Computed values

When FeCoAu (Pmm2) is calculated with EAM (force field) (remark: without LO-TO splitting), the top optical phonon is 243 cm⁻¹.
When InAl2 (P-3m1) is calculated with PBE (remark: without LO-TO splitting), the top optical phonon is 244 cm⁻¹.
We ran PET-OMAD-S (machine-learned potential) on WTeCrMoS12 (P4) (remark: without LO-TO splitting) and found that its top optical phonon is 575 cm⁻¹.
When ordered Ta0.25Nb0.75P (Pmm2) is calculated with r²SCAN (remark: without LO-TO splitting), the top optical phonon is 395 cm⁻¹.
When CaH2 (Fm-3m) is calculated with PBEsol (remark: without LO-TO splitting), the top optical phonon is 938 cm⁻¹.
When B2 TaRu (Pm-3m) is calculated with PET-MAD-S 1.6 (machine-learned potential) (remark: without LO-TO splitting), the top optical phonon is 168 cm⁻¹.
We ran PET-OMat-S (machine-learned potential) on HfSi5N8 (R-3m) (remark: without LO-TO splitting) and found that its top optical phonon is 920 cm⁻¹.
When TiNb2Se6 (R-3) is calculated with LDA (remark: without LO-TO splitting), the top optical phonon is 314 cm⁻¹.
When ordered Hf0.5Ti0.5S2 (P21/m) is calculated with PBEsol (remark: without LO-TO splitting), the top optical phonon is 357 cm⁻¹.
We ran MACE-MPA-0 (machine-learned potential) on K2TaVO6 (P4/mmm) (with the lattice vectors of K2TaNbO6) (remark: without LO-TO splitting) and found that its top optical phonon is 627 cm⁻¹.
When ordered ZrS0.5Se1.5 (P3m1) is calculated with PBE+D3(BJ) (remark: without LO-TO splitting), the top optical phonon is 311 cm⁻¹.
When Ag2Bi3 (P-3m1) is calculated with PBE+D3(BJ) (remark: without LO-TO splitting), the top optical phonon is 109 cm⁻¹.
We ran PET-MAD-S 1.6 (machine-learned potential) on ordered Sn0.5Ge0.5 (F-43m) (remark: without LO-TO splitting) and found that its top optical phonon is 227 cm⁻¹.
When SrAg2O2 (I41/amd) is calculated with PBEsol (remark: without LO-TO splitting), the top optical phonon is 544 cm⁻¹.
When TaAs (I41md) is calculated with r²SCAN (remark: without LO-TO splitting), the top optical phonon is 258 cm⁻¹. In experiments on it, the highest zone-centre phonon is 260.9 cm⁻¹ (non-centrosymmetric body-centred tetragonal, single crystal, 300 K, polarized Raman scattering).
We ran PET-OMat-S (machine-learned potential) on ordered MgS0.25Te0.75 (P-4m2) (+1.5% (001) biaxial strain, out-of-plane dimension fixed) (remark: without LO-TO splitting) and found that its top optical phonon is 294 cm⁻¹.